Pd₂YGe₂ [I4/mmm]
functional: optB88-vdW
mean atomic volume: 19 Å3/atom

Cd3BiClI2 [Pm]
functional: r2SCAN
lattice constant a: 7.278 Å
b lattice parameter: 4.861 Å
unit cell dimension c: 7.779 Å
mass density: 5.070 g/cm^3
nearest-neighbor distance averaged over all atoms: 2.765 Å
lattice angle β of the conventional cell: 96.10 degrees

TaLuN₂ [P6₃/mmc]
functional: PBEsol
mean atomic volume: 11 Å3/atom

Zn4SSe2Te [Pmm2], +3.6% shear strain between [100] and [010]
functional: HSE06
remark: without LO-TO splitting
maximum zone-center phonon frequency (no LO-TO splitting): 288 1/cm

ZrHfSi₄C₆ [Cm]
functional: r2SCAN
enthalpy of formation: -0.2 eV atom⁻¹

TaBa₂O₄ [I4/mmm], under an applied pressure of 2 GPa
functional: HSE06
remark: without LO-TO splitting
maximum zone-center phonon frequency (no LO-TO splitting): 557 1/cm

CuCsSe [Cmcm], uniaxial strain ∥ [100]: -2.4%
functional: PBE0+SOC
remark: without LO-TO splitting
maximum zone-center phonon frequency (no LO-TO splitting): 325 1/cm

SiSe2 [Ibam], at 2 GPa
functional: HSE06+D3
remark: without LO-TO splitting
maximum zone-center phonon frequency (no LO-TO splitting): 528 1/cm
experimental value: SiSe2 (bulk chain structure of edge-sharing tetrahedra, Ibam) at ambient pressure: highest zone-centre phonon 515 cm⁻¹ (Raman)

Sn₂SrBa₃S₈ [C2]
functional: r2SCAN
enthalpy of formation: -1.7 eV atom⁻¹

Al₃AsSb₂ [P3m1]
functional: PET-OMAD-S (machine-learned potential)
mean atomic volume: 27 Å3/atom

ZnAuCe₂Si₂ [P-6m2]
functional: SevenNet-0 (machine-learned potential)
enthalpy of formation: -0.7 eV atom⁻¹

Zn₄Au₅Ag [C2/m]
functional: optB88-vdW
electronic DOS in a window of about ±0.4 eV centered on the Fermi energy: 0.251 states/eV per atom